LiH4GaO4 (P2/m) by HSE06@PBE => theoretical Eg (direct) 5.240 eV
TiSn2S6, ultrathin sheet, -0.75% biaxial strain in its plane by PET-OMat-S (machine-learned potential) => strain energy per atom 1.105 meV per atom, avg. in-plane σ2D (tension > 0) -0.631 N/m
Li2CO3 (C2/m) by PBEsol (remark: without LO-TO splitting) => highest phonon wavenumber at q = 0 (without LO–TO splitting) 1469 cm^-1; vs lab value: Li2CO3 (C2/c): highest zone-centre phonon = 1468 cm⁻¹ (powder, ATR infrared spectroscopy)
TiCuAl2 (Imm2) by PET-OMat-S (machine-learned potential) (remark: without LO-TO splitting) => highest phonon wavenumber at q = 0 (without LO–TO splitting) 375 cm^-1
Ga3AlN3Sb (P3m1), +3% biaxial strain in the (0001) plane, other dimensions held by rev-vdW-DF2 (remark: doubtful) => electronic DOS in a window of about ±0.2 eV centered on the Fermi energy 0.124 states/eV per atom
Li2ZnOSe (P4/mmm), +1.2% uniaxial strain along [100] by PBE => cell length c 4.066 Å, density ρ 4.457 g/cc, nearest-neighbor distance averaged over all atoms 2.168 Å, shortest Li–X distance (X in the first shell) 1.984 Å, longest Li–X distance (X = first-shell neighbor) 2.012 Å, average transverse strain -0.274 %
Cu2H2OS (Pm), +0.8% biaxial strain in the (001) plane by HSEsol => theoretical band gap Eg 1.31 eV
Al2PAs (R3m), -1% biaxial strain in the (0001) plane by r²SCAN+D3(BJ) => strain energy per atom 2.616 meV per atom, mean in-plane stress σ∥ (positive = tensile) -1.963 GPa
WNb3S8 (P-6m2), -1% biaxial strain in the (0001) plane by PBE+D3(BJ) => relative change in the (0001) interplanar spacing 0.267 %
In2GaAlN4 (P3m1), at 9 GPa by SevenNet-0+D3(BJ) (machine-learned potential) => average volume per atom 12.7 Å³/atom
PtSe2, ultrathin sheet by PBEsol+SOC => softest optical mode frequency at q = 0 (negative if unstable) 176.8 cm^-1
Mn3NiN (Pm-3m), +0.75% uniaxial strain along [001] by PBE => electronic DOS in a window of about ±0.2 eV centered on the Fermi energy 0.973 states/eV per atom, spin polarisation near the Fermi level -1.80 %, largest local magnetic moment (spin contribution) 2.299 μ_B